## ordered MgGe$_{0.5}$Si$_{0.5}$N$_{2}$ [I$\bar{4}$, tetragonal]
r²SCAN results
mean atomic volume: 11.1 Å³ per atom

## body-centered cubic tantalum metal
rSCAN results
mean atomic volume: 18.1 Å³ per atom
experiment: volume = 18.06 Å³/atom (diffraction)